ZrGeO4 [R-3m, #166] | MACE-MPA-0 (machine-learned potential) (remark: doubtful: it relaxed to a cell whose proportions differ from the given one's by over 8%; without LO-TO splitting) | highest phonon wavenumber at q = 0 (without LO–TO splitting) 557 cm-1 [experiment: ZrGeO4 (I41/a): highest zone-centre phonon 802 cm⁻¹ (powder, Raman spectroscopy)]
CdMnO2 [R-3m, #166] | LAK (remark: not the ground state) | maximum spin magnetic moment on a single atom 4.509 Bohr magnetons
SrIn2HfO6 [R32, #155], under 12 GPa | GGA-PBEsol | volume per atom 12.3 Å^3/atom
Ba2TiSnO6 [P4/mmm, #123], +0.5% biaxial strain parallel to (001) | GGA-PBE | out-of-plane strain ε⊥ for the (001) orientation -0.334 %
Mg2CdZnO4 [P4/mmm, #123] | mBJ | me* 0.32 m₀
Li3Al2Bi2 [C2/m, #12], +2% biaxial strain parallel to (010) | GGA-PBEsol | maximum distance from Bi to its first-shell neighbors 3.014 angstrom | out-of-plane strain ε⊥ for the (010) orientation -0.876 %
cubic CsMnF3 | GGA-PBEsol (remark: not the ground state) | volume per atom 16.1 Å^3/atom
ReSeTe, freestanding sheet | GGA-PBEsol | average DOS within approximately ±0.2 eV of the Fermi level 0.790 states/eV per atom
Ag2GaAlO4 [C2/m, #12] | rSCAN | hole conductivity effective mass (directional harmonic mean) 1.135 m₀
TiYO3 [P3m1, #156], under 5 GPa | GGA-PBE | volume per atom 11.7 Å^3/atom [experiment: TiYO3 (Pnma) at ambient pressure: volume 11.55 Å³/atom (293 K, diffraction)]
HfZr2Ni3Al3 [Amm2, #38], +1.5% biaxial strain parallel to (001) | GGA-PBEsol | volume per atom 15.7 Å^3/atom
gamma-Ge3N4 [Fd-3m] | LDA (remark: doubtful) | hole conductivity effective mass (directional harmonic mean) 0.959 m₀
Ba2TiMoO6 [Fm-3m, #225] | LDA | average DOS within approximately ±0.2 eV of the Fermi level 0.349 states/eV per atom
CO2 [Fm-3m, #225] | LDA | density 3.488 g/cc | ⟨dNN⟩ 1.895 angstrom | a 4.376 angstrom | minimum distance from C to any other atom 1.895 angstrom [experiment: CO2 (solid, Pa-3): density 1.568 g/cm³ (solid)]
TaMoO4, freestanding sheet, biaxial in-plane strain ε = +0.75% | LDA+U | theoretical electronic band gap 0.00 eV
Ag5CuGaSn [Pmm2], +1.5% uniaxial strain along [100], other dimensions held | CHGNet 0.3.0 (machine-learned potential) | energy difference ΔE with respect to the unstrained lattice 1.191 meV per atom | stress along the uniaxial loading direction (positive for tension) 1.360 GPa
CsMnCl3 [R-3m, #166], [1-100] axis strained uniaxially by -1.5% | GGA-PBEsol (remark: not the ground state) | a 7.131 angstrom | lattice constant c 27.02 angstrom | density 3.659 g/cc | ⟨dNN⟩ 2.708 angstrom | smallest first-neighbour distance of manganese 2.479 angstrom | maximum distance from Mn to its first-shell neighbors 2.523 angstrom [experiment: unstrained CsMnCl3 (CsMnCl3 I (rhombohedral, 9-layer), R-3m): density 3.48 g/cm³ (immersion); unstrained CsMnCl3 (CsMnCl3-I, rhombohedral, R-3m): a = 7.288, c = 27.44 Å]
MoSTe [R3m, #160], [1-100] axis strained uniaxially by -1% | r²SCAN+D3(BJ) | a 3.327 angstrom | lattice constant c 19.56 angstrom | density 6.749 g/cc | ⟨dNN⟩ 2.510 angstrom | smallest first-neighbour distance of tellurium 2.701 angstrom | maximum distance from Te to its first-shell neighbors 2.709 angstrom
LaAgSTe [P21/c, #14], -0.8% biaxial strain parallel to (010) | GGA-PBE | theoretical minimum direct band gap 0.695 eV
stannite-type Ag2ZnSnS4, -0.75% biaxial strain parallel to (110) | GGA-PBEsol (remark: doubtful: the gap is so narrow that the bands may be crossed or inverted) | theoretical electronic band gap 0.13 eV
GeSi3O8 [Pmmm, #47] | GLLB-SC | me* 0.48 m₀
ZnSiN2 [P3m1] | GGA-PBE (remark: without LO-TO splitting) | highest phonon wavenumber at q = 0 (without LO–TO splitting) 985 cm-1
HfTa3NbC5 [Imm2, #44], +1.5% biaxial strain parallel to (001) | GGA-PBE | volume per atom 11.7 Å^3/atom
Fe2IrPtNi4 [Pmm2, #25] | PET-OMat-S (machine-learned potential) | G_Hill 96.58 GPa | Young's modulus (Voigt–Reuss–Hill average) 228.6 GPa | isotropic Poisson ratio (VRH) 0.184 | polycrystalline P-wave velocity 4.474 km/s | polycrystalline transverse sound velocity 2.785 km/s | Debye characteristic temperature from elastic data 396.6 K